Cd5ZnSSe5 (R3, #146), -0.5% isotropic strain within the (0001) plane
functional: r²SCAN+rVV10
calculated minimum direct band gap: 1.261 eV

MgMoO4 (Cmcm, #63)
functional: HSE06
calculated minimum direct band gap: 5.445 eV
lab value: MgMoO4 (C2/m): optical gap 4.97 eV (the energy at which the edge's Urbach tails converge, from 100 to 500 K, by optical absorption, on a single crystal)

orthorhombic perovskite LaGaO3, strained +1.2% in shear between [100] and [010]
functional: HSE06
calculated minimum direct band gap: 5.591 eV
lab value: unstrained LaGaO3 (orthorhombic perovskite, Pnma): band gap 4.4 eV

Mg2Sn4Se5Te (P3m1, #156)
functional: HSE06
remark: doubtful
calculated minimum direct band gap: 0.277 eV

MgTl2SeSTe2 (P1, #1)
functional: RS-DDH
calculated minimum direct band gap: 0.955 eV

Sr6S5Se (C2/m, #12), +0.75% isotropic strain within the (001) plane
functional: HSE06
calculated minimum direct band gap: 3.814 eV
strain energy E_s: 0.909 meV per atom
average in-plane normal stress (+ tensile, − compressive): 0.687 GPa

Rb2Te5 (C2/m, #12)
functional: HSEsol
calculated minimum direct band gap: 1.161 eV

YAsO3 (R3m)
functional: DD-PBE0
calculated minimum direct band gap: 6.812 eV

BeOsSi (I4mm, #107)
functional: PBEsol
calculated minimum direct band gap: 1.479 eV

Ruddlesden–Popper Cs2PbCl2I2
functional: TASK
calculated minimum direct band gap: 3.827 eV
lab value: optical gap 3.01 eV (diffuse reflectance)

Rb3SbTe3 (R3m, #160), at the lattice parameters of Cs3SbTe3
functional: HSE06
calculated minimum direct band gap: 1.995 eV

orthorhombic V2O5 (Pmmn, #59), +3% biaxial strain in (100), no Poisson relaxation
functional: LDA
calculated minimum direct band gap: 2.137 eV
lab value: unstrained V2O5 (Pmmn): smallest direct gap 2.3 eV (powder, diffuse reflectance)

BaPdS2O6 (C2/c, #15), at the lattice parameters of BaPdSe2O6
functional: r2SCAN
calculated minimum direct band gap: 1.625 eV

InGaAl2P2Sb2 (P2, #3), +2.4% isotropic strain within the (001) plane
functional: GLLB-SC
calculated minimum direct band gap: 0.662 eV

Cd4Zn2Se2Te3S (P1, #1), +2% isotropic strain within the (100) plane
functional: HSE06
calculated minimum direct band gap: 1.592 eV
strain energy E_s: 6.455 meV per atom
average in-plane normal stress (+ tensile, − compressive): 1.726 GPa

Sn3S4Se2 (C2/m, #12), ε_[010] = -3%, uniaxial
functional: HSE12
calculated minimum direct band gap: 2.057 eV

Au2HgSiTe4 (I-42m, #121)
functional: HISS
calculated minimum direct band gap: 0.327 eV
hole eff. mass (directional harmonic avg.): 0.081 m_0

9R-ZnS
functional: HSE06
calculated minimum direct band gap: 3.439 eV
lab value: ZnS (β, F-43m): band gap 3.6 eV (0 K)

Si2GeSn (R3m, #160), +2.4% isotropic strain within the (0001) plane
functional: HSE12s
calculated minimum direct band gap: 0.250 eV

CsMgAs (P4/nmm, #129)
functional: HSE06
calculated minimum direct band gap: 1.930 eV

NaBi2TaO6 (R3, #146), +3% biaxial strain in (10-10), no Poisson relaxation
functional: HSEsol
calculated minimum direct band gap: 4.319 eV

wurtzite InP, ε_[1-100] = -0.75%, uniaxial
functional: r2SCAN
calculated minimum direct band gap: 1.087 eV
lab value: InP (P63mc): band gap 1.42 eV (nanostructure, 300 K, photoluminescence)

4H-Ge (P63/mmc, #194), ε_[11-20] = -1.6%, uniaxial
functional: GW (G₀W₀@HSE06)
calculated minimum direct band gap: 0.810 eV

vacancy-ordered double perovskite Cs2PtI6
functional: HSE06
calculated minimum direct band gap: 1.543 eV
lab value: band gap 1.3 eV (powder, experimental gap)

8H-SiC (P63mc, #186)
functional: HSE06
calculated minimum direct band gap: 3.851 eV
lab value: SiC (cubic, F-43m): smallest direct gap 6.0 eV (300 K)

CdGa2Se2 (R-3m, #166)
functional: HSE06
calculated minimum direct band gap: 1.173 eV
hole eff. mass (directional harmonic avg.): 0.414 m_0

RaSr2Se3 (P-3m1, #164), +2% isotropic strain within the (11-20) plane
functional: PBEsol
calculated minimum direct band gap: 2.325 eV

Ge3S5Se (Cm, #8), +1% isotropic strain within the (001) plane
functional: HSE06
calculated minimum direct band gap: 1.011 eV

Sn3SeS5 (R3, #146), ε_[11-20] = -0.75%, uniaxial
functional: DSH
calculated minimum direct band gap: 2.531 eV

w-BN (P63mc), -3% uniaxial strain along [11-20]
functional: GW (G₀W₀@PBEsol)
calculated minimum direct band gap: 10.07 eV
lab value: BN (hexagonal (h-BN), P63/mmc): smallest direct gap 6.4 eV (film, 300 K, photocurrent spectroscopy)

Ag2CdSiS4 (Pmn21)
functional: PBEsol
calculated minimum direct band gap: 1.030 eV
lab value: band gap 2.56 eV (powder, diffuse reflectance)

Ca4AsP11 (P1), +1% biaxial strain in the (100) plane
functional: PBEsol
calculated minimum direct band gap: 0.977 eV